* perovskite-type Rh$_{3}$LuB: r2SCAN atomic volume 14.2 Å³ per atom [expt.: volume 13.99 Å³/atom (diffraction)]
* Au$_{5}$Sr in P6/mmm: r2SCAN atomic volume 21.3 Å³ per atom [expt.: volume 21.10 Å³/atom (diffraction)]
* Ba7Sr8Mg(O2)16 in P1: r²SCAN0 calculated bandgap 6.16 eV
* MgY$_{4}$N$_{3}$ in P6$_{3}$/mmc: r2SCAN atomic volume 18.4 Å³ per atom
* GaInCu$_{2}$Se$_{4}$ in I$\bar{4}$: the study of doping limits (r²SCAN, against HSE06's band edges) CBM energy minus n-type Fermi-level pinning energy 0.10 eV, p-type doping limit relative to the valence band maximum -0.19 eV
* W$_{7}$CrSr$_{24}$O$_{48}$ in P$\bar{1}$: r²SCANh enthalpy of formation -2.92 eV/atom
* Co$_{6}$Mn$_{5}$Si in Immm: r2SCAN compression modulus 215 GPa
* CaZn2N2 in P-3m1: HSE06+D3 calculated minimum direct band gap 2.09 eV, density ρ 5.57 g/cm³, formation energy with respect to competing phases -116 meV atom⁻¹ [expt.: band gap 1.9 eV (crystalline CaZn2N2, powder, 300 K, optical absorption)]
* VBa$_{4}$N$_{4}$ in P$\bar{1}$: r2SCAN net magnetization 0.00 Bohr magnetons per atom
* IrAl$_{2}$O$_{6}$ in P4$_{2}$/mnm: r²SCAN, with faces that a learned potential relaxed and DFT didn't 5 nm particle formation energy from slabs optimized with a machine learning potential rather than DFT -2.018 eV/atom
* tritin octafluoride in P2$_{1}$/c: G0W0 with the Bethe-Salpeter equation (from r²SCAN) lowest G₀W₀-BSE excitation energy at Q = 0 5.47 eV, calculated excitonic binding energy entering the optical bandgap 0.91 eV
* (10$\bar{1}$)-oriented Pt$_{7}$Rh$_{16}$Mo surface in Cm: r2SCAN specific surface energy 2.50 J/m²
* full-Heusler VRu$_{2}$Si: r2SCAN enthalpy of formation -0.64 eV/atom
* B3 zinc oxide: DD-r²SCANH with spin-orbit coupling calculated bandgap 3.12 eV [expt.: band gap 3.27 eV (zinc blende)]
* La3SbO7 in Cmcm: r2SCAN STH level depth 2.06 eV, stabilisation energy of the self-trapped hole relative to the delocalised hole 0.589 eV
* Ga$_{5}$Pd$_{2}$Sc$_{5}$ in Immm: PBEsol density ρ 6.07 g/cm³, formation energy with respect to competing phases 34 meV atom⁻¹, Fermi-level density of states 0.69 per eV per atom
* Nb$_{2}$SrK$_{2}$O$_{7}$ in I4/mmm: r²SCAN+rVV10 {001} Wulff area fraction 58.6 %
* MgPbP2 in I-42d: r²SCAN+rVV10 formation energy of the most stable exchange antisite pair 0.65 eV
* Li2PtSn2 in I41/amd: r²SCAN+rVV10 elongation ratio of the Wulff shape 1, equilibrium morphology flatness 1.128, percentage of total facet area from the dominant form in the equilibrium morphology 31 %, weighted surface energy of the Wulff shape 0.91 J/m², formation energy of a 5 nm nanoparticle -0.434 eV/atom, sphericity of the Wulff shape 0.95
* beta-Ga2Se3 in Cc, (010) surface: r²SCAN+rVV10 semilocal EA 4.13 eV, semi-local DFT ionization potential (IP) 5.57 eV
* GeNb2O6 in C2/c, Ti on Nb's site: r²SCAN, against HSE06's band edges position of the defect's donor level below E$_{CBM}$ 1.95 eV, acceptor ionization energy 0.78 eV, depth of the deepest CTL from the closest band edge 0.78 eV, defect PL peak position 1.24 eV, classical capture barrier 0.50 eV
* beta-Al2TiO5 in Cmcm: HSE06 net magnetization 0.00 Bohr magnetons per atom
* TiTe$_{7}$Se$_{8}$O$_{32}$ in P1: r²SCANh enthalpy of formation -1.01 eV/atom
* Zn$_{4}$Te$_{3}$Se in Pmm2: r²SCAN+rVV10 density ρ 5.64 g/cm³, formation energy with respect to competing phases 14 meV atom⁻¹, cohesive energy E$_{c}$ 2.71 eV/atom